DFT results

Q: What does MS1 give for Ba1 O6 Sb2 Sr1 [Cm, No. 8]?
A: The energy of formation is -2.12 eV/atom.

Q: What does optB88-vdW give for Ba2SrFeO6 [Fm-3m]?
A: The energy of formation is -2.55 eV/atom.

Task: estimate the MS1 result for C2 Si1 Ti1 [Pmc2$_1$, No. 26] (remark: doubtful: it includes the strain energy of another functional's geometry).
Answer: energy of formation -0.12 eV/atom

Q: What does SevenNet-l3i5 (machine-learned potential) give for SnSe2 [R-3m] (remark: doubtful: it includes the strain energy of another functional's geometry)?
A: The energy of formation is -0.32 eV/atom.
Experiment gives SnSe2 (P-3m1) a formation enthalpy of -124.7 kJ/mol (298 K).

Task: estimate the BEEF-vdW result for Bi4 Br2 Ca1 O6 [I4/mmm, No. 139].
Answer: energy of formation -1.54 eV/atom

Task: estimate the PET-OMat-S (machine-learned potential) result for Hf3 Si1 Sn1 [Cmmm, No. 65].
Answer: energy of formation -0.53 eV/atom

Task: estimate the PET-OMat-S (machine-learned potential) result for C40 CrSi2 [P6222].
Answer: energy of formation -0.34 eV/atom
Measurements on it find a formation enthalpy of -77.4 kJ/mol (298.15 K).

Q: What does MACE-MPA-0 (machine-learned potential) give for AlB4As5 [Imm2]?
A: The energy of formation is 0.03 eV/atom.

Q: What does GGA-PBEsol give for IrCuAl6 [P-6m2]?
A: The energy of formation is -0.30 eV/atom.

Task: estimate the SevenNet-0 (machine-learned potential) result for Ge3 Y5 [P6$_3$/mcm, No. 193].
Answer: energy of formation -0.85 eV/atom
Experiment gives it a formation enthalpy of -719 kJ/mol, or -0.931 eV per atom (give or take 0.052, at 298 K).

Q: What does GGA-PBEsol give for TaPt6Sb [P4/mmm]?
A: The energy of formation is -0.41 eV/atom.

Task: estimate the LAK result for In1 Sc2 Zr1 [P4/mmm, No. 123].
Answer: energy of formation -0.27 eV/atom